Calculated properties

hybrid DFT (HSE06) gives Cr2Mn3Al (space group P4/mmm) a V/N of 11.1 A^3/atom.
In experiments on unstrained ZnSiO3 (C2/c), the volume is 11.05 Å³/atom (diffraction). MS1 predicts that ilmenite-type zinc metasilicate (space group R-3) (ε_[1-100] = -2.25%, uniaxial) has a V/N of 9.1 A^3/atom.
DFT (PBEsol) gives BaSrZn<sub>2</sub>Sn<sub>2</sub> (space group P-3m1) a V/N of 28.7 A^3/atom.
DFT (PBEsol) predicts that Mg<sub>2</sub>Cd<sub>2</sub>ZnTe<sub>5</sub> (space group I-4m2) has a V/N of 32.6 A^3/atom.
DFT (PBEsol) predicts that Y3PdAg2 (space group C2/m) has a V/N of 22.2 A^3/atom.
DFT (r2SCAN) gives TiIr<sub>2</sub>Sn (space group I4/mmm) a V/N of 15.7 A^3/atom.
DFT (r2SCAN) predicts that Nb<sub>3</sub>MoSi<sub>2</sub>Ge<sub>2</sub> (space group Pmm2) (remark: doubtful: it relaxed to a cell whose proportions differ from the given one's by over 8%) has a V/N of 16.3 A^3/atom.
MS1 gives BaIrPdO6 (space group P312) (-2.4% biaxial strain in the (0001) plane) a V/N of 15.0 A^3/atom.